{"compound": "CaMgAsI", "space_group": "Pmm2", "system": "+1% biaxial strain in the (001) plane", "method": "HSE06@PBE", "calculated lowest direct band-gap energy E_dir [eV]": 2.099}
{"compound": "titanium monosilicide (TiSi)", "space_group": "Cmmm", "system": "-1% strain applied along the [001] axis", "method": "DFT (PBEsol)", "lowest Γ-point phonon frequency excluding acoustic modes (imaginary reported as negative) [cm⁻¹]": 155.7}
{"compound": "chalcopyrite lithium indium sulfide", "method": "HSE06@PBE", "calculated lowest direct band-gap energy E_dir [eV]": 3.069, "experimental value": "LiInS2 (orthorhombic wurtzite-type (beta-NaFeO2 type), Pna21): band gap 3.72 eV (single crystal, 80 K, optical absorption edge)"}
{"compound": "AuGaCl₄", "space_group": "C2/m", "system": "P = 2 GPa", "method": "PBE+D3(BJ)", "remark": "doubtful", "conduction-band effective mass [m_0]": 0.54}
{"compound": "Ga2AsCl", "space_group": "Pmn21", "system": "+2% biaxial strain in the (001) plane, other dimensions held", "method": "PET-MAD-S 1.6 (machine-learned potential)", "lowest Γ-point phonon frequency excluding acoustic modes (imaginary reported as negative) [cm⁻¹]": 44.54}
{"compound": "TiNi₂Cu", "space_group": "Fm-3m", "method": "EAM (force field)", "lowest Γ-point phonon frequency excluding acoustic modes (imaginary reported as negative) [cm⁻¹]": 189.6}
{"compound": "ordered W₀.₅Mo₀.₅N", "space_group": "Imm2", "system": "biaxially strained by +1.6% in the (010) plane, cell otherwise fixed", "method": "AM05", "density of states within about 0.2 eV of the Fermi energy [states/eV per atom]": 0.440}
{"compound": "iron sesquioxide (Fe₂O₃)", "space_group": "R-3c", "system": "(0001) biaxial strain, ε = -3%", "method": "DFT (PBEsol)", "atomic volume [Å^3/atom]": 8.4, "experimental value": "unstrained Fe2O3 (R-3c): volume 10.04 Å³/atom (diffraction)"}
{"compound": "magnesium metagermanate (MgGeO₃)", "space_group": "Cm", "method": "MACE-MPA-0 (machine-learned potential)", "bulk modulus B [GPa]": 108, "experimental value": "MgGeO3 (ilmenite, R-3): bulk modulus 187 GPa (powder, isothermal, K' assumed 4, cubic anvil press XRD)"}
{"compound": "WMoSeTe3", "space_group": "P-3m1", "method": "RPBE", "directional harmonic mean hole mass ⟨1/m_h*⟩⁻¹ [m_0]": 0.969}
{"compound": "ordered RuGe₀.₅Si₀.₅", "space_group": "P2₁", "system": "+1.5% strain applied along the [100] axis", "method": "HSEsol", "remark": "doubtful: the step to a band edge, which was taken from another method's bands, may not hold here", "calculated bandgap [eV]": 0.49, "experimental value": "unstrained RuGe0.5Si0.5 (alloy, P213): band gap 0.2 eV (electrical transport)"}
{"compound": "wurtzite aluminium nitride", "system": "-0.8% strain applied along the [0001] axis", "method": "DFT-LDA", "remark": "without LO-TO splitting", "highest phonon wavenumber at q = 0 (without LO–TO splitting) [cm⁻¹]": 736, "experimental value": "AlN (F-43m): highest zone-centre phonon 646 cm⁻¹ (film, infrared spectroscopic ellipsometry)"}